GAM run on cubic BAs finished: computed lowest direct bandgap = 3.295 eV; vs experiment: smallest direct gap 4.12 eV (zinc blende, 300 K, spectroscopic ellipsometry)
r2SCAN+rVV10 run on CsRbH₄P₂ (space group Pm, no. 6) finished: computed lowest direct bandgap = 2.212 eV
HSE06+D3(BJ) run on β-V₂O₅ finished: computed lowest direct bandgap = 3.343 eV; vs experiment: V2O5 (Pmmn): smallest direct gap 2.3 eV (powder, diffuse reflectance)
DD-RSH-CAM+SOC run on LuBrI₂ (space group P2₁/m, no. 11), keeping the LaBrI₂ lattice finished: computed lowest direct bandgap = 3.384 eV
rSCAN run on RbAgSnCl₆ (space group P312, no. 149), keeping the CsAgSnCl₆ lattice finished: computed lowest direct bandgap = 2.253 eV
MN12-SX run on Cs3Au2I (space group Immm) finished: computed lowest direct bandgap = 2.875 eV
r2SCAN0 run on BeZn₂S₃ (space group P3m1, no. 156) finished: computed lowest direct bandgap = 5.136 eV
DFT-HSE06 run on InGaAl₂N₄ (space group Amm2, no. 38), (001)-plane biaxial strain: -0.5% finished: computed lowest direct bandgap = 2.900 eV
DFT-HSE06 run on BaTiO3 (space group Amm2) finished: computed lowest direct bandgap = 4.180 eV; vs experiment: BaTiO3 (tetragonal, P4mm): smallest direct gap 3.05 eV (single crystal, 298 K, from k^2 extrapolation, optical absorption edge)
r2SCAN0 run on Cu2O (space group Pn-3m) finished: computed lowest direct bandgap = 2.982 eV; vs experiment: band gap 2.1 eV (cuprite)
DD-r2SCANH run on KNaLi₂S₂ (space group P4mm, no. 99) finished: computed lowest direct bandgap = 4.789 eV
DFT-HSE06 run on Al₂PAs (space group R3m, no. 160), +2.25% (0001) biaxial strain, out-of-plane dimension fixed finished: computed lowest direct bandgap = 2.721 eV
r2SCAN0 run on Na₂SnZrTe₄ (space group P2/m, no. 10) finished: computed lowest direct bandgap = 1.081 eV
DFT-HSE06 run on ZnTaVO₆ (space group P1, no. 1), (001)-plane biaxial strain: +1% finished: computed lowest direct bandgap = 4.132 eV
DFT-HSE06 run on alpha-AgAlO₂ finished: computed lowest direct bandgap = 4.173 eV
DFT-HSE06 run on Mg3ZnO4 (space group C2/m), at 3 GPa finished: computed lowest direct bandgap = 5.775 eV